1. orthorhombic Cu2FeSiSe4 (Fmm2): HSE06 calculated largest energy gap near the Fermi level 2.021 eV, calculated ε(lowest unoccupied) − ε(highest occupied) 2.021 eV, maximum site-projected spin moment 3.580 Bohr magnetons
2. rhombohedral TeO3 (R-3c), Se_O, 1 out of 24: HSE06 calculated largest energy gap near the Fermi level 1.174 eV, calculated ε(lowest unoccupied) − ε(highest occupied) 0.650 eV [experiment: undoped TeO3 (VF3-type rhombohedral (phase I, beta-TeO3), R-3c): band gap = 3.25 eV (powder)]
3. monoclinic RbAg2PS2Se2 (C2), Hg_Ag, 1 out of 8: r2SCAN calculated largest energy gap near the Fermi level 0.869 eV, calculated ε(lowest unoccupied) − ε(highest occupied) 0.000 eV
4. orthorhombic Mg5CrSi6O18 (Ima2), distant pair: HSEsol calculated largest energy gap near the Fermi level 3.714 eV, calculated ε(lowest unoccupied) − ε(highest occupied) 3.714 eV, total spin moment per cell 8 Bohr magnetons, maximum site-projected spin moment 3.316 Bohr magnetons
5. monoclinic MgCd2Zn5O8 (magnesium cadmium zinc oxide) (Pm), V_Cd^× (site 1 of 2), 32-atom supercell: HSE06 calculated largest energy gap near the Fermi level 0.968 eV, calculated ε(lowest unoccupied) − ε(highest occupied) 0.712 eV, total spin moment per cell 2 Bohr magnetons, maximum site-projected spin moment 0.616 Bohr magnetons
6. orthorhombic BaPbHf2O6 (barium lead hafnium oxide) (Amm2), In_Hf, 1 out of 6: r2SCAN calculated largest energy gap near the Fermi level 4.324 eV, calculated ε(lowest unoccupied) − ε(highest occupied) 0.000 eV
7. CsCdVCl6 (P312), neutral Cl interstitial, 27-atom cell: B3PW91 (remark: doubtful) calculated largest energy gap near the Fermi level 1.878 eV
8. trigonal TlSnGaF6 (thallium tin gallium fluoride) (P3), Ag_Sn, 1 out of 6: HSE06 calculated largest energy gap near the Fermi level 2.714 eV, calculated ε(lowest unoccupied) − ε(highest occupied) 1.987 eV, total spin moment per cell 1 Bohr magnetons, maximum site-projected spin moment 0.240 Bohr magnetons